γ-titanium monoaluminide, (001)-plane biaxial strain: -1.5% by DFT-r2SCAN => ρλ figure of merit for basal-plane transport 8.159 10⁻¹⁶ Ω m², ρλ along the c-axis 10.77 10⁻¹⁶ Ω m², direction-averaged in-plane stress σip (positive for tension) -2.883 GPa
α-B (R-3m) by r2SCAN+rVV10 (remark: doubtful) => electron effective mass 0.58 m_e [experiment: B (β-rhombohedral, R-3m): electron mass 4.5 m_e]
NbWAl6 (Cmmm) by DFT-r2SCAN => Debye temperature from elastic constants 551.3 K
NiAs-type MgS (P63/mmc) by DFT-PBE => atomic volume 17.9 Å3/atom [experiment: MgS (Fm-3m): volume 17.61 Å³/atom (diffraction)]
gallium(III) antimonide-I by rev-vdW-DF2 => longitudinal sound speed in the polycrystalline material 3.851 km s⁻¹, vt (polycrystal) 2.174 km s⁻¹, Debye temperature from elastic constants 231.4 K [experiment: longitudinal speed of sound 4.3 km/s, transverse speed of sound 2.52 km/s, Debye temperature 265 K]
CaCl2 (Fm-3m) by DFT-r2SCAN => E_f -2.68 eV/atom [experiment: CaCl2 (Pnnm): formation enthalpy -795.1 kJ/mol (298 K, Kubaschewski thermochemical tables)]
cubic calcium difluoride by GLLB-SC => electron effective mass 0.62 m_e
TaGeSi (#129), lattice parameters set to WGeSi values by DFT-PBEsol => ρλ along the c-axis 15.29 10⁻¹⁶ Ω m²
zinc-blende beryllium selenide, (001)-plane biaxial strain: -1.5% by DFT-PBEsol => volumetric mass density 4.425 g cm⁻³, average distance from each atom to its closest neighbor 2.206 Å, shortest bond length from Se to its first coordination sphere 2.206 Å, maximum first-shell bond length around selenium 2.206 Å, out-of-plane strain normal to (001) 1.220 % [experiment: unstrained BeSe (sphalerite, F-43m): density 4.315 g/cm³]
layered hexagonal MoMgN2, under an applied pressure of 4 GPa by DFT-PBEsol => ΔV/V0 -1.465 %
CdSO4 (anhydrous cadmium sulfate) (#82) by PET-OMAD-S (machine-learned potential) => incompressibility 17 GPa
AlBN2 (#115), (110)-plane biaxial strain: -1% by DFT-PBEsol => lattice parameter a 2.795 Å, c-axis length 4.087 Å, volumetric mass density 3.423 g cm⁻³, average distance from each atom to its closest neighbor 1.687 Å, shortest bond length from Al to its first coordination sphere 1.835 Å, maximum first-shell bond length around aluminum 1.835 Å
Pt2AgRu (#156) by SevenNet-0 (machine-learned potential) => E_f 0.20 eV/atom
YB6 (yttrium hexaboride) (#221), under an applied pressure of 10 GPa by DFT-r2SCAN => electron-phonon coupling constant λ 0.764, electronic mean free path ℓ at room temperature 5.673 nm [experiment: YB6 (hexaboride, Pm-3m) at ambient pressure: electron–phonon coupling constant 0.9 (single crystal, tunnelling, tunneling spectroscopy)]
Ti2ScN (P63/mmc) by DFT-PBEsol => atomic volume 14.6 Å3/atom
Al2SbP (P-4m2) by DFT-PBEsol => volumetric mass density 3.494 g cm⁻³, average distance from each atom to its closest neighbor 2.473 Å, average nearest-neighbor distance around P (CN = 4) 2.424 Å, average nearest-neighbor distance around Sb (CN = 4) 2.617 Å
ordered Sc0.5Al0.5N (#123), uniaxial [110] strain of -1.5% by DFT-PBEsol => hole effective mass mh* harmonically averaged over directions 0.261 m_e, polycrystalline shear modulus in the Voigt-Reuss-Hill approximation 182.1 GPa, Young's modulus (Voigt–Reuss–Hill average) 433.6 GPa, E(ε) − E(0) 2.773 meV/atom, uniaxial normal stress (compression negative) -5.960 GPa
Cu2AgNi (#139) by PET-OMat-S (machine-learned potential) => E_f 0.12 eV/atom
CuAu3 (Pm-3m), on the lattice of LiAu3 by DFT-PBEsol => incompressibility 167 GPa
wurtzite cadmium(II) selenide (#186) by WC (remark: doubtful: it includes the strain energy of another functional's geometry) => ΔE relative to the ZB phase 0.90 meV/atom
Ruddlesden-Popper Ba2SnO4 (I4/mmm), +1.6% uniaxial strain along [001], other dimensions held by rigid-ion Morse (force field) => E(ε) − E(0) 2.249 meV/atom, uniaxial normal stress (compression negative) 2.667 GPa
face-centered cubic iridium, (001)-plane biaxial strain: -1.5% by DFT-PBEsol => electronic DOS in a window of about ±0.2 eV centered on the Fermi energy 0.867 states/eV per atom, average electron speed at the Fermi level 8.259 10⁵ m/s, free-carrier plasma energy averaged over all directions 10.97 eV, bare in-plane plasma frequency ωp,ab 10.89 eV, c-axis Drude plasma frequency 11.14 eV, ρ0λ averaged over transport directions 3.610 10⁻¹⁶ Ω m² [experiment: Ir (Fm-3m): product of resistivity and mean free path 3.8 10⁻¹⁶ Ω m² (film, 295 K, by Fuchs' model, Fuchs-Sondheimer fit of resistivity against thickness)]
rutile GeO2 (P42/mnm), +1.5% biaxial strain in the (001) plane by DFT-PBEsol => incompressibility 199 GPa [experiment: unstrained GeO2 (rutile structure, P42/mnm): bulk modulus 257.6 GPa (298 K, adiabatic)]
RuNiSi2 (P4/mmm) by DFT-PBEsol => incompressibility 237 GPa
CuPt3 (#187), lattice parameters set to Ru3Cu values by DFT-PBEsol => average distance from each atom to its closest neighbor 2.548 Å, average nearest-neighbor distance at the 12-coordinate Pt site 2.661 Å
wurtzite AlN (P63mc), at 15 GPa by HSE06@PBE => calculated direct gap Eg,dir 6.148 eV [experiment: AlN (2H wurtzite, P63mc) at ambient pressure: band gap 6.3 eV (direct)]
GaB3P4 (#215) by DFT-PBEsol (remark: doubtful: the gap is so narrow that the bands may be inverted) => hole effective mass mh* harmonically averaged over directions 0.238 m_e
NbHfCN (#109) by DFT-PBEsol => volumetric mass density 10.93 g cm⁻³, average distance from each atom to its closest neighbor 2.211 Å, lattice parameter a 4.479 Å, c-axis length 9.007 Å, average nearest-neighbor distance at the 6-coordinate Hf site 2.240 Å
Al2Ru3Nb (#164) by PET-OMAD-S (machine-learned potential) => E_f -0.66 eV/atom
NaNCO (R3m), +2.4% biaxial strain in the (0001) plane by MACE-MPA-0 (machine-learned potential) => atomic volume 15.6 Å3/atom [experiment: unstrained NaNCO (R3m): volume 13.93 Å³/atom (diffraction)]
ε-zirconium(II) hydride by LAK (remark: doubtful) => average electron speed at the Fermi level 4.082 10⁵ m/s
ordered Nb0.5Ta0.5W (#123) by DFT-PBE => E_f -0.07 eV/atom